DFT results

Task: estimate the DFT (LDA) result for MgSn2O3 [Cmme].
Answer: volume 17.0 Å³/atom

Task: estimate the WC result for alpha-quartz GeO2 [P3121].
Answer: volume 13.3 Å³/atom
Measurements on GeO2 (P3121) find a volume of 13.53 Å³/atom (diffraction).

Task: estimate the MACE-MPA-0 (machine-learned potential) result for K2H6SnO6 [R-3].
Answer: volume 11.3 Å³/atom
In the lab, K2H6SnO6 (R-3) shows a volume of 10.55 Å³/atom (diffraction).

Task: estimate the WC result for rock-salt GaN [Fm-3m].
Answer: volume 9.6 Å³/atom
As measured, GaN (P63mc) has a volume of 11.52 Å³/atom (diffraction).

Task: estimate the PBE+D3(BJ) result for Ga4N3Cl3 [Cm].
Answer: volume 19.2 Å³/atom

Q: What does PET-OMAD-S (machine-learned potential) give for lithium borocarbide [P63/mmc]?
A: The volume is 7.5 Å³/atom.

Q: What does DFT-PBE give for PbGe3 [Cmcm]?
A: The volume is 28.4 Å³/atom.

Q: What does DFT (LDA) give for Pb2TeSe [P4/mmm]?
A: The volume is 29.8 Å³/atom.

Q: What does MACE-MPA-0+D3(BJ) (machine-learned potential) give for InGa2Al2Sb5 [R3m]?
A: The volume is 29.9 Å³/atom.

Q: What does DFT-r2SCAN give for Nb4SiCN2 [I4/mmm]?
A: The volume is 12.4 Å³/atom.

Task: estimate the PET-MAD-S 1.6 (machine-learned potential) result for TaNb3V2C6 [C2/m].
Answer: volume 10.6 Å³/atom

Q: What does PET-OMat-S (machine-learned potential) give for Fe2As [P4/nmm]?
A: The volume is 13.4 Å³/atom.
In experiments on it, the volume is 13.10 Å³/atom (diffraction).

Q: What does DFT-PBE give for hcp titanium?
A: The volume is 17.4 Å³/atom.
In experiments on it, the volume is 17.66 Å³/atom (diffraction).

Q: What does SevenNet-0+D3(BJ) (machine-learned potential) give for ferroelectric lithium metatantalate [R3c]?
A: The volume is 10.6 Å³/atom.
Measurements on it find a volume of 10.56 Å³/atom (diffraction).

Q: What does PBE+D3(BJ) give for Bi4Sb2Se3Te6 [Cm]?
A: The volume is 31.1 Å³/atom.

Task: estimate the DFT-PBE result for SnPb2S2Se [P3m1].
Answer: volume 27.3 Å³/atom

Q: What does PET-OMAD-S (machine-learned potential) give for LiZr [P4/nmm]?
A: The volume is 21.0 Å³/atom.

Task: estimate the DFT (LDA) result for ZrHfSe4 [P2/m].
Answer: volume 23.2 Å³/atom

Task: estimate the PBE+D3(BJ) result for lanthanum tritelluride [Cmcm].
Answer: volume 31.1 Å³/atom

Q: What does DFT (LDA) give for Fe2TeSe3 [Pm]?
A: The volume is 16.9 Å³/atom.

Task: estimate the PET-OMAD-S (machine-learned potential) result for Mg4Ge2SnSiN8 [P1].
Answer: volume 12.0 Å³/atom

Q: What does DFT-r2SCAN give for PtSnZr2S8 [C2/m]?
A: The volume is 22.8 Å³/atom.

Task: estimate the DFT-PBEsol result for Ge3SiO8 [P2/m].
Answer: volume 9.0 Å³/atom

Task: estimate the DFT-r2SCAN result for HfTiGe2Si2 [C2].
Answer: volume 15.9 Å³/atom